Simulation summary

B1WC run on PbHgMg2 (Fm-3m) finished: volume = 23 Å³ per atom
HSE run on Hf3Nb5Ru4 (I4/mmm) finished: volume = 17 Å³ per atom
PET-OMat-S (machine-learned potential) run on BaLa2Se3 (P-3m1) finished: volume = 31 Å³ per atom
r²SCAN run on InRhIrTi (I-4m2), +0.5% biaxial strain in the (001) plane finished: volume = 16 Å³ per atom
optB86b-vdW run on LuNiGa (P-6m2) finished: volume = 17 Å³ per atom
mBEEF run on Mg4SrK (F-43m) finished: volume = 32 Å³ per atom
r²SCAN run on Ca2SnO4 (dicalcium stannate) (Pbam), at 6 GPa finished: volume = 12 Å³ per atom [measured: Ca2SnO4 (Pbam) at ambient pressure: volume = 13.02 Å³/atom (diffraction)]
r²SCAN run on L10 FePt (P4/mmm), at 3 GPa finished: volume = 14 Å³ per atom [measured: FePt (P4/mmm) at ambient pressure: volume = 13.70 Å³/atom (diffraction)]
r2SCAN+SOC run on AgMgSn (I4mm) finished: volume = 21 Å³ per atom
HSE run on AuMgSrSi2 (F222) finished: volume = 20 Å³ per atom
rev-vdW-DF2 run on InBPAs (Pmm2) finished: volume = 19 Å³ per atom
PET-MAD-S 1.6 (machine-learned potential) run on ordered GaP0.2As0.8 (I-4m2), -1.6% biaxial strain in the (001) plane finished: volume = 22 Å³ per atom